Compound  Symmetry  Case  Functional  Remark  Result  measured
(010) TiPdSi2 surface  P2_1/m  3.5 Å thick layer  DFT (PBE)  -  surface formation energy 1.33 J m⁻²  -
(100) rutile tin dioxide surface  -  9.5 Å thick layer  HSE06@PBE  -  VBM depth below vacuum 9.39 eV  SnO2 (P42/mnm): ionisation energy 7.9 eV (valence band maximum relative to vacuum)
ilmenite-type zinc metatitanate  R-3  neutral Li interstitial (Li_{i}), pure-element reservoirs, 40-atom supercell  SevenNet-l3i5 (machine-learned potential)  -  defect formation energy -0.75 eV  -
LiGeNO  Pca2_1  -  MACE-MPA-0 (machine-learned potential)  -  cell volume per atom 11.4 Å^3/atom  -
MoReS4  Pm  -  DFT (PBE)  doubtful: it includes the strain energy of another functional's geometry  formation energy from the elements -0.63 eV/atom  -
HfTe2  P-3m1  under -2% of biaxial strain in the (0001) plane  r²SCAN+D3(BJ)-ATM  -  density of states within about 0.4 eV of the Fermi energy 0.241 states/eV per atom  -
SiO2  -  (0001) film, about 7 Å thick, with S for the outermost O  DFT (PBE)  -  conduction band minimum below the vacuum level 4.31 eV  -
Ge4S2SeTe  -  neutral Ge monovacancy (V_{Ge}) (next to 2 S and 1 Te) in a sheet, 32 atoms/cell  WC  -  calculated largest gap near EF 0.884 eV; calculated electronic gap between occupied and empty levels 0.000 eV  -
Al2AsSb  P1  -  HSE06 hybrid DFT  -  calculated largest gap near EF 1.413 eV; calculated electronic gap between occupied and empty levels 1.413 eV  -
KSrCO3F  P-6m2  (11-20) surface, 5.2 Å film  DFT (PBEsol)  -  VBM depth below vacuum 5.31 eV  -
Mg4SnSi3N8  C2  Al substituting for Si (site 2 of 2), 1 in 6  DFT (PBE)  -  energy of substitution 1.82 eV  -
yttrium oxide (Y2O3)  R-3c  (0001) surface plane, 10.0 Å thick layer  WC  -  conduction band minimum below the vacuum level 0.42 eV  Y2O3 (Ia-3): electron affinity 1.84 eV
HfZrTa2Nb2N6  Cm  -  MACE-MPA-0 (machine-learned potential)  -  formation energy from the elements -1.31 eV/atom  -
(010) Pt2GeSi surface  P2_1/m  5.5 Å thick layer  BLYP  -  E_vac − EF 4.33 eV  -
(100) Mg2SnSiN4 surface  I-4  11.8 Å thick layer  DFT (PBEsol)  -  surface formation energy 2.91 J m⁻²  -
TaNbN2  P-6m2  -  DFT (PBEsol)  -  density of states within about 0.2 eV of the Fermi energy 0.077 states/eV per atom; G_Hill 243.8 GPa; Hill-averaged Young's modulus 594.3 GPa; single-crystal elastic constant C11 642.0 GPa; single-crystal elastic constant C12 219.9 GPa; single-crystal elastic constant C13 155.3 GPa  -
(11-20) Cd2Zn3S3Se2 surface  R3m  7.9 Å thick layer  LAK  doubtful: it includes the strain energy of another functional's geometry  surface formation energy 0.42 J m⁻²  -
HfZrCN  R3m  -  MACE-MPA-0 (machine-learned potential)  -  cell volume per atom 12.3 Å^3/atom  -
AlBN2  Pmc21  (010) surface, 5.0 Å film  TPSS  -  VBM depth below vacuum 5.11 eV  -
NbWS2Se2  P3m1  -  optB88-vdW  -  density of states within about 0.4 eV of the Fermi energy 0.391 states/eV per atom  -
(110) Li2CaSi surface  P4/mmm  10.0 Å thick layer  PW91  doubtful: it includes the strain energy of another functional's geometry  surface formation energy 0.37 J m⁻²  -
Ba2OI2  Ibam  neutral I monovacancy (V_{I}), pure-element reservoirs, 30-atom supercell  r²SCAN+D4  doubtful: it includes the strain energy of another functional's geometry  defect formation energy 4.06 eV  -
indium phosphide (InP)  -  -  SevenNet-0 (machine-learned potential)  -  bulk elastic modulus 58 GPa  bulk modulus 72.3 GPa (zincblende, 300 K, derived from measured elastic stiffnesses)
Sc4AsP3  Pm-3m  -  r2SCAN meta-GGA  -  ω_max(Γ) of the simulation cell 302.0 cm-1; mixing enthalpy with respect to Fm-3m ScAs and Fm-3m ScP 8.344 meV per atom  -
zinc-blende GaP  F-43m  (110) surface, 13.5 Å film  DFT (PBE)  -  VBM depth below vacuum 5.35 eV  ionisation energy 6.01 eV ((110) face)
CoPtSi4  R-3m  -  DFT (PBE)  -  density of states within about 0.4 eV of the Fermi energy 0.207 states/eV per atom  -
CdHgTe2  Pmn2_1  -  DFT (PBEsol)  -  lattice constant a 4.603 Å; b 7.961 Å; lattice parameter c 7.556 Å; calculated density 6.816 g cm⁻³; mean nearest-neighbor separation 2.819 Å; minimum distance between any two atoms 2.817 Å  -
(110) NaCl-type tin antimonide surface  -  12.9 Å thick layer  DFT (PBEsol)  -  E_vac − EF 4.38 eV  -
B2 CoAl  Pm-3m  -  DFT (PBE)  -  cell volume per atom 11.6 Å^3/atom  -
(10-10) Al2Cu surface  P-3m1  4.9 Å thick layer  EAM (force field)  -  surface formation energy 1.24 J m⁻²  -
hcp Co  P63/mmc  (0001) surface, 5.9 Å film  DFT (PBE)  -  magnetic moment 1.72 μ_B/atom  -
cooperite (platinum(II) sulfide)  -  neutral antisite S on the Pt sublattice (S_{Pt}), biaxially strained by -1% in the (001) plane, supercell of 32 atoms, platinum-rich  DFT (PBE)  -  defect formation energy 2.23 eV  -